First-principles data

Ni<sub>12</sub>La<sub>18</sub>O<sub>41</sub> (Cm), (010) slab; r2SCAN+U; ΔE_H* (anion site): -1.15 eV
GaZnPS (R3m); DD-r2SCANH with spin-orbit coupling; theoretical band-gap energy: 2.99 eV
Nb<sub>14</sub>Li<sub>9</sub>S<sub>28</sub> (P-1); r²SCAN; formation energy per atom: -1.45 eV/atom
Ti4BN2 (Cmcm), dilute Ni solute; r²SCAN; solution energy of Ni: -0.15 eV; Ni solution enthalpy at saturation: 0.44 eV; V(cell with one Ni solute) − V(pristine cell): 6.0 Å^3
cubic scandium oxide (Ia-3); G0W0 from r2SCAN; theoretical G₀W₀ gap: 6.48 eV; vs observed: band gap = 6.3 eV
PtGd<sub>3</sub> (Pnma); r²SCAN; mean atomic volume: 28.9 Å³ per atom
RhHg<sub>7</sub>Ag<sub>16</sub>Ge<sub>8</sub>O<sub>32</sub> (P1); HSE; theoretical band-gap energy: 0.85 eV
TaFeSr<sub>2</sub>O<sub>6</sub> (P2<sub>1</sub>/c); r²SCAN; degree of elongation of the equilibrium particle shape: 1.02; Wulff shape flatness: 1.01; fraction of the Wulff shape covered by the predominant {hkl} family: 23 %; weighted surface energy of the Wulff shape: 1.289 J/m²; formation energy E<sub>f</sub> of 5 nm NPs: -2.815 eV/atom; Wulff crystal sphericity: 0.95
Ca2NiIr3 (R-3m); r²SCAN; theoretical band-gap energy: 0.00 eV
Al<sub>7</sub>Hf (Fm-3m); r²SCAN; total magnetic moment per atom: 0.00 μ_B/atom
V<sub>2</sub>Sb (I4/mmm), non-spin-polarized; r²SCAN; formation energy per atom: -0.18 eV/atom
pyrochlore-type lanthanum zirconate; HSE; theoretical E<sub>g</sub>^dir: 5.59 eV
Zn<sub>2</sub>Au<sub>8</sub>Sb (C2/m); r²SCAN; formation energy per atom: -0.06 eV/atom
Cd<sub>2</sub>BaO<sub>3</sub> (Pmmn), (110) slab; r²SCAN; γ<sub>surf</sub>: 0.80 J/m²
Be<sub>2</sub>ZnBaO<sub>4</sub> (P-62c), (10-13) slab; r²SCAN; γ<sub>surf</sub>: 1.06 J/m²
stannite-type ZnCu<sub>2</sub>GeTe<sub>4</sub>; r2SCAN+rVV10; crystallographic density D<sub>x</sub>: 6.00 g/cc; energy relative to competing phases: 13 meV atom⁻¹; cohesive energy: 3.19 eV/atom; vs observed: density = 6.067 g/cm³ (stannite, 300 K, X-ray)
Cr<sub>5</sub>Si (P-3m1), (10-12) slab; r²SCAN; workfunction: 3.75 eV
GaTa<sub>3</sub>C<sub>2</sub> (P6<sub>3</sub>/mmc), (10-10) slab; r²SCAN; γ<sub>surf</sub>: 2.13 J/m²
MgZnSi2P4 (I-4); r²SCAN; crystallographic density D<sub>x</sub>: 2.81 g/cc; energy relative to competing phases: 16 meV atom⁻¹; cohesive energy: 3.71 eV/atom
Tb$_{2}$NiBi$_{4}$(0 0 1) surface (P-4m2), NSP calculation; r2SCAN+rVV10; γ<sub>surf</sub>: 0.78 J/m²
IrNiEr (Imma), (110) slab, non-spin-polarized; r²SCAN; workfunction: 3.65 eV
Ga<sub>2</sub>CuAgO<sub>4</sub> (P-6m2); r²SCAN; modulus of elasticity in shear: 54 GPa; Young's modulus E: 147 GPa
NiBeP (F-43m); r²SCAN; crystallographic density D<sub>x</sub>: 4.87 g/cc; energy relative to competing phases: 8 meV atom⁻¹; cohesive energy: 4.39 eV/atom; density of states at the Fermi level: 0.32 per eV per atom
AgZnInSe3 (Cm); r2SCAN+rVV10; mean atomic volume: 25.8 Å³ per atom